{"formula": "NaGaAs", "sg": "C2/m, No. 12", "case": "+1.12% shear strain between [001] and [010]", "xc": "r²SCAN", "strain energy Es [meV atom⁻¹]": 0.124, "tangential stress [GPa]": 0.153}
{"formula": "wurtzite BeO", "sg": "P6_3mc, No. 186", "case": "+5.4% shear strain between [11-20] and [0001]", "xc": "r²SCAN", "softest optical mode frequency at q = 0 (negative if unstable) [cm-1]": 335.9, "mean phonon thermal conductivity κph at a temperature of 300 K [W m⁻¹ K⁻¹]": 317.6, "phonon thermal conductivity perpendicular to the c-axis at 300 K [W m⁻¹ K⁻¹]": 322.4, "c-axis lattice thermal conductivity at 300 K [W m⁻¹ K⁻¹]": 307.8, "Tr(κL)/3 at 300 K with zero isotopic mass variance [W m⁻¹ K⁻¹]": 324.3, "expt.": "unstrained BeO (P63mc): thermal conductivity = 2.5 W/(cm K), or 250 W/(m K) (approximate); unstrained BeO (bromellite, P63mc): thermal conductivity = 370 W/(m K) (in the basal plane); unstrained BeO (wurtzite, P63mc): thermal conductivity = 250 W/(m K) (ceramic)"}
{"formula": "HgZn3S3Se", "sg": "R3m", "xc": "r²SCAN", "softest optical mode frequency at q = 0 (negative if unstable) [cm-1]": 44.09, "c-axis lattice thermal conductivity at 300 K [W m⁻¹ K⁻¹]": 3.950}
{"formula": "CaBi2SnO6", "sg": "R3, No. 146", "case": "at 6 GPa", "xc": "r²SCAN", "remark": "without LO-TO splitting", "ω_max(Γ) [cm-1]": 656}
{"formula": "ZnSnS3", "sg": "R-3, No. 148", "xc": "GGA-PBEsol", "bulk modulus [GPa]": 35}
{"formula": "ordered Ba0.5Sr0.5CdZn", "sg": "P-3m1, No. 164", "xc": "PET-OMAD-S (machine-learned potential)", "remark": "without LO-TO splitting", "ω_max(Γ) [cm-1]": 131}
{"formula": "Ti2V3CN4", "sg": "P-6m2", "case": "on the lattice of Ti2Nb3CN4", "xc": "GGA-PBEsol", "density of states within about 0.2 eV of the Fermi energy [states/eV per atom]": 0.549, "spin polarization near the Fermi level [%]": 28.20, "maximum local spin moment [μ_B]": 0.362}
{"formula": "HfZr3CN3", "sg": "Pm-3m, No. 221", "xc": "PET-OMAD-S (machine-learned potential)", "bulk modulus [GPa]": 236}
{"formula": "LuB2C2", "sg": "I4/mcm, No. 140", "xc": "PET-MAD-S 1.6 (machine-learned potential)", "remark": "without LO-TO splitting", "ω_max(Γ) [cm-1]": 1248}
{"formula": "TaNiSi", "sg": "F-43m, No. 216", "case": "at 5 GPa", "xc": "HSE", "density of states within about 0.2 eV of the Fermi energy [states/eV per atom]": 0.505, "average Fermi velocity [10⁵ m/s]": 5.162}
{"formula": "Co2Ni3Ag", "sg": "P4/mmm, No. 123", "xc": "EAM (force field)", "remark": "without LO-TO splitting", "ω_max(Γ) [cm-1]": 296}
{"formula": "Zn3Al2Se6", "sg": "R3", "xc": "DFT-LDA", "remark": "doubtful: it includes the strain energy of another functional's geometry", "E_form [eV atom⁻¹]": -0.72}
{"formula": "V6RhCo", "sg": "Pm-3, No. 200", "xc": "GGA-PBEsol", "V/N [Å³ per atom]": 12.6}
{"formula": "delafossite CuInO2", "sg": "R-3m, No. 166", "xc": "PET-MAD-S 1.6+D3(BJ) (machine-learned potential)", "V/N [Å³ per atom]": 13.5, "expt.": "volume = 13.60 Å³/atom (diffraction)"}
{"formula": "ordered Mg0.5Zn0.5S0.25Te0.5Se0.25", "sg": "Pm, No. 6", "xc": "GGA-PBEsol", "hole effective mass (harmonic mean over directions) [m_e]": 0.309, "Voigt–Reuss–Hill shear modulus [GPa]": 18.38, "Hill Young's modulus EH [GPa]": 48.98, "Voigt-Reuss-Hill Poisson ratio ν_VRH": 0.333, "longitudinal wave velocity of the polycrystalline aggregate [km s⁻¹]": 4.128}
{"formula": "BaV2O6", "sg": "C2/m", "xc": "GGA-PBEsol", "remark": "without LO-TO splitting", "ω_max(Γ) [cm-1]": 986}